{"formula": "orthorhombic barium diiodide", "xc": "HSE06@PBE", "theoretical band gap [eV]": 4.1}
{"formula": "tetragonal LaC2", "sg": "I4/mmm", "case": "+2% biaxial strain in the (001) plane", "lab value": "unstrained LaC2 (I4/mmm): volume 16.95 Å³/atom (diffraction)", "xc": "GGA-PBEsol", "average volume per atom [Å^3/atom]": 17}